Crystal & Symmetry & System & Theory & Result & observed \\
\hline
tetragonal Pd$_{2}$PtS$_{3}$ & No. 131 & temperature: 300 & r²SCAN & lattice thermal conductivity along c at 300 K by the Boltzmann equation in r2SCAN 18.51 W/(m K); rise in the lattice thermal conductivity in r2SCAN at 300 K with one isotope of each element 8.2 % & - \\
rhombohedral Ra$_{6}$LuAc(BO$_{3}$)$_{6}$ & No. 148 & temperature: 300 & r²SCAN & lattice thermal conductivity along c at 300 K by the Boltzmann equation in r2SCAN 0.89 W/(m K) & - \\
monoclinic Ga$_{3}$Al$_{5}$O$_{12}$ & No. 8 & temperature: 300 & r²SCAN & lattice thermal conductivity along c at 300 K by the Boltzmann equation in r2SCAN 15.71 W/(m K) & - \\
tetragonal AgCu$_{2}$VSe$_{4}$ & No. 111 & temperature: 300 & r²SCAN & lattice thermal conductivity along c at 300 K by the Boltzmann equation in r2SCAN 2.62 W/(m K) & - \\
rhombohedral ZnPt$_{3}$O$_{7}$ & No. 148 & temperature: 300 & r²SCAN & lattice thermal conductivity along c at 300 K by the Boltzmann equation in r2SCAN 7.78 W/(m K) & - \\
B3 ZnO & - & temperature: 300 & r²SCAN & lattice thermal conductivity along c at 300 K by the Boltzmann equation in r2SCAN 53.18 W/(m K); ratio of the lattice thermal conductivity to the linear expansion at 300 K in r2SCAN 14.33 MW/m & ZnO (P63mc): thermal conductivity 54 W/(m K) (single crystal, along c, 300 K) \\
monoclinic Au$_{2}$SbAsTe$_{2}$ & No. 9 & temperature: 300 & r2SCAN+rVV10 & lattice thermal conductivity along c at 300 K by the Boltzmann equation in r2SCAN 3.19 W/(m K) & - \\
Ba2HgS3 & Pnma & temperature: 300 & r²SCAN & lattice thermal conductivity along c at 300 K by the Boltzmann equation in r2SCAN 0.88 W/(m K) & - \\
zincblende AlN & - & temperature: 300, grain: 20 & r2SCAN+rVV10 & lattice thermal conductivity along c at 300 K by the Boltzmann equation in r2SCAN 321.52 W/(m K) & AlN (wurtzite, P63mc): thermal conductivity 2.85 W/(cm K) (300 K, highest measured value) \\
Ag3TaSe4 & P-43m & temperature: 300 & r2SCAN+rVV10 & lattice thermal conductivity along c at 300 K by the Boltzmann equation in r2SCAN 1.50 W/(m K) & - \\
tetragonal HgCdS$_{2}$ & No. 122 & temperature: 300 & r2SCAN+rVV10 & lattice thermal conductivity along c at 300 K by the Boltzmann equation in r2SCAN 0.72 W/(m K) & - \\
rhombohedral LaAlO$_{3}$ & - & temperature: 300 & r²SCAN & lattice thermal conductivity along c at 300 K by the Boltzmann equation in r2SCAN 10.97 W/(m K) & thermal conductivity 11.5 W/(m K) (295 K, dc heated bar) \\
delafossite AuAlO$_{2}$ & No. 166 & temperature: 300 & r²SCAN & lattice thermal conductivity along c at 300 K by the Boltzmann equation in r2SCAN 34.56 W/(m K) & - \\
Li2CuVSe2S2 & P2 & temperature: 300 & r²SCAN & lattice thermal conductivity along c at 300 K by the Boltzmann equation in r2SCAN 6.90 W/(m K) & - \\
wurtzite BeSe & - & temperature: 300 & r²SCAN & lattice thermal conductivity along c at 300 K by the Boltzmann equation in r2SCAN 80.32 W/(m K) & - \\
rhombohedral Sr$_{2}$SbI & No. 166 & temperature: 300 & r2SCAN+rVV10 & lattice thermal conductivity along c at 300 K by the Boltzmann equation in r2SCAN 1.02 W/(m K) & - \\
Sr6AuAl7O16 & I-42d & temperature: 300 & r²SCAN & lattice thermal conductivity along c at 300 K by the Boltzmann equation in r2SCAN 2.94 W/(m K) & - \\
SiC4 & Pn-3m & temperature: 300 & r²SCAN & lattice thermal conductivity along c at 300 K by the Boltzmann equation in r2SCAN 4.75 W/(m K) & - \\
G-type Nd$_{2}$Si$_{2}$O$_{7}$ & - & temperature: 300 & r²SCAN & lattice thermal conductivity along c at 300 K by the Boltzmann equation in r2SCAN 1.54 W/(m K) & Nd2Si2O7 (P41): thermal conductivity 1.2 W/(m K) (polycrystal, 295 K, steady-state thermoreflectance) \\
rhombohedral NaAg$_{2}$Be$_{4}$Al$_{3}$O$_{10}$ & No. 166 & temperature: 300 & r²SCAN & lattice thermal conductivity along c at 300 K by the Boltzmann equation in r2SCAN 13.15 W/(m K) & - \\
cubic MgZnAl$_{4}$S$_{8}$ & No. 216 & temperature: 300 & r²SCAN & lattice thermal conductivity along c at 300 K by the Boltzmann equation in r2SCAN 9.73 W/(m K) & - \\
famatinite-type InGa$_{3}$N$_{4}$ & - & temperature: 300 & r²SCAN & lattice thermal conductivity along c at 300 K by the Boltzmann equation in r2SCAN 81.87 W/(m K) & In0.25Ga0.75N (alloy, P63mc): thermal conductivity 2.8 W/(m K) (film, 608 nm, 295 K, time-domain thermoreflectance) \\
cubic Au$_{3}$NbTe$_{4}$ & No. 215 & temperature: 300 & r2SCAN+rVV10 & lattice thermal conductivity along c at 300 K by the Boltzmann equation in r2SCAN 2.64 W/(m K) & - \\
rhombohedral La$_{3}$Au$_{3}$BiSb$_{3}$ & No. 161 & temperature: 300 & r²SCAN & lattice thermal conductivity along c at 300 K by the Boltzmann equation in r2SCAN 1.53 W/(m K) & - \\